| Crystal | Symmetry | Case | Theory | Atomic volume [A^3/atom] | measured |
|---|---|---|---|---|---|
| CaCuC<sub>2</sub> | Amm2, orthorhombic | - | MACE-MPA-0 (machine-learned potential) | 13.4 | - |
| Al<sub>3</sub>GaP<sub>2</sub>As<sub>2</sub> | Amm2, orthorhombic | - | PET-OMAD-S (machine-learned potential) | 21.6 | - |
| B<sub>2</sub>NP | P3m1, trigonal | at 4 GPa | LDA | 8.4 | - |
| La<sub>3</sub>LuAu<sub>4</sub>O<sub>4</sub> | I4mm, tetragonal | - | HSE06 | 19.9 | - |
| MgCdO<sub>2</sub> | R-3m, rhombohedral | +1% biaxial strain in the (0001) plane | PBEsol | 11.3 | - |
| Bi<sub>4</sub>Sb<sub>2</sub>S<sub>3</sub> | P-3m1, trigonal | +0.75% biaxial strain in the (0001) plane | HSE06+D3 | 28.7 | - |
| VTaNbC3 | C2 | - | r²SCAN | 10.5 | - |
| Co<sub>2</sub>Zn<sub>2</sub>Ge | P-3m1, trigonal | -0.8% uniaxial strain along [11-20] | PBEsol | 13.1 | - |
| Heusler TiNi<sub>2</sub>In | - | - | MACE-MPA-0 (machine-learned potential) | 14.4 | - |
| Ba2Mg3Al | R-3m | - | HISS | 31.9 | Ba2Mg3Al (P63/mmc): volume = 29.41 Å³/atom (293 K, diffraction) |
| Cd<sub>2</sub>LaZn<sub>3</sub> | P6/mmm, hexagonal | - | PET-OMat-S (machine-learned potential) | 21.2 | - |
| Hg<sub>3</sub>ZnSeTe<sub>3</sub> | Pm, monoclinic | - | LDA | 29.8 | - |
| Ti<sub>2</sub>CoPb | F-43m, cubic | - | PBEsol | 16.0 | - |
| Nb<sub>2</sub>WO<sub>8</sub> | Cm, monoclinic | - | MACE-MPA-0 (machine-learned potential) | 14.6 | - |
| Ti<sub>2</sub>CuPb | P4/mmm, tetragonal | - | r²SCAN | 17.1 | - |
| mercuric iodide | Cmc2<sub>1</sub>, orthorhombic | at 2 GPa | r²SCAN+D3(BJ) | 35.1 | HgI2 (Cmc21) at ambient pressure: volume = 40.75 Å³/atom (diffraction) |